MgAl2O4 spinel, -1.5% (110) biaxial strain; SCAN; harmonic mean of the directional hole effective masses 1.874 m_e
Ta2MnPt9 [P4/mmm]; SevenNet-l3i5 (machine-learned potential) (remark: without LO-TO splitting); maximum zone-center phonon frequency (no LO-TO splitting) 229 cm^-1
ZnSe [R3m], +1.5% (0001) biaxial strain; GGA-PBEsol; harmonic mean of the directional hole effective masses 0.224 m_e; strain energy per atom 3.775 meV/atom; mean in-plane stress σ_∥ (positive = tensile) 1.900 GPa; vs experimental value: unstrained ZnSe (F-43m): hole mass = 0.6 m_e (density-of-states)
KCoBr3 [P63/mmc], ISPIN = 1; r2SCAN meta-GGA; unit cell dimension a 7.143 Å; length of lattice vector c 5.998 Å; D_calc 4.233 g/cm3; mean NN distance 2.704 Å
BTe3O3F15 [P63/m], +3% (0001) biaxial strain; HSE06+D3; unit cell dimension a 9.441 Å; length of lattice vector c 9.032 Å; D_calc 3.461 g/cm3; mean NN distance 1.748 Å; d_min(Te–first shell) 1.831 Å; maximum first-shell bond length around tellurium 1.880 Å; vs experimental value: unstrained BTe3O3F15 (P63/m): a = 9.218, c = 9.207 Å (diffraction)
Ga3Al2AsNP3 [C2221], +1% (001) biaxial strain; r2SCAN meta-GGA; volume 18.6 Å3/atom
CaBSbO5 [P3121]; GGA-PBEsol; volume 12.6 Å3/atom
C26H26I2N2S3 [P-1]; rVV10; shear modulus (VRH average) 4.50 GPa; modulus of elasticity (Hill average) 12.26 GPa; VRH Poisson's ratio 0.362
ordered In0.125Ga0.875Se0.625S0.375 [P3m1]; PET-MAD-S 1.6+D3(BJ) (machine-learned potential); ΔH_f -0.73 eV atom⁻¹
Sr2CuZn2Sb3 [P63/mmc], at 2 GPa; GAM; calculated band-gap energy 0.00 eV
Zr2Ga3 [Cmcm]; DFT-LDA; density of states within about 0.2 eV of the Fermi energy 0.459 states/eV per atom
Cd5MgSe4Te2 [P3m1], +1.6% strain applied along the [11-20] axis; HSE06 hybrid DFT; unit cell dimension a 4.422 Å; length of lattice vector c 21.54 Å; D_calc 5.210 g/cm3; mean NN distance 2.682 Å; d_min(Se–first shell) 2.577 Å; maximum first-shell bond length around selenium 2.698 Å
ordered Sn0.75Ge0.25Se [R3m]; GGA-PBEsol; shear modulus (VRH average) 24.64 GPa; modulus of elasticity (Hill average) 62.90 GPa; elastic stiffness constant C11 81.83 GPa; elastic stiffness constant C12 24.32 GPa; elastic stiffness constant C13 37.95 GPa; elastic stiffness constant C33 59.03 GPa
TiAgCuAl [F-43m]; PET-OMat-S (machine-learned potential); bulk modulus B 122 GPa
CoNi3Se4 [P-43m], -0.5% (110) biaxial strain; GGA-PBEsol; D_calc 6.493 g/cm3; mean NN distance 2.288 Å; d_min(Se–first shell) 2.280 Å; maximum first-shell bond length around selenium 2.336 Å; out-of-plane strain ε_⊥ for the (110) orientation 0.457 %
C4N5Se3 [P-1], at 4.5 GPa; HSE06+D3(BJ); calculated band-gap energy 0.00 eV